Debye temperature, by material and method

### α-NiS (P63/mmc)
| source | value | notes |
|---|---|---|
| r2SCAN | 242.2 K | calculated |
| PBE | 287.9 K | calculated |
| PET-OMAD-S (machine-learned potential) | 263.6 K | calculated |
| MACE-MPA-0 (machine-learned potential) | 319.7 K | calculated |
| PBEsol | 283.7 K | calculated |
| PET-OMat-S (machine-learned potential) | 251.4 K | calculated |
| expt. | 373 K | calorimetric, low-temperature heat capacity |

### FeSi-type AuBe
| source | value | notes |
|---|---|---|
| r2SCAN | 275 K | calculated |
| expt. | 295 K | B20 (FeSi type), calorimetric, low-temperature heat capacity |

### fluorite-type SrCl2 (Fm-3m)
| source | value | notes |
|---|---|---|
| PBE+D3(BJ) | 236.2 K | calculated |
| PW91 | 233.3 K | calculated |
| PBE | 227.2 K | calculated |
| PBEsol | 239.5 K | calculated |
| LDA | 250.5 K | calculated |
| r2SCAN | 242.4 K | calculated |
| SevenNet-0 (machine-learned potential) | 244.4 K | calculated |
| PET-OMAD-S+D3(BJ) (machine-learned potential) | 247.8 K | calculated |
| expt. | 235.7 K | fluorite, single crystal, 300 K, from elastic constants, isotropic Hill average from single-crystal elastic constants, ultrasonic pulse |
| expt. | 224 K | fluorite, calorimetric, from low-temperature specific heat |

### SrCr2As2 (I4/mmm)
| source | value | notes |
|---|---|---|
| r2SCAN | 281 K | calculated |
| expt. | 256 K | calorimetric, T^3 term of the heat capacity |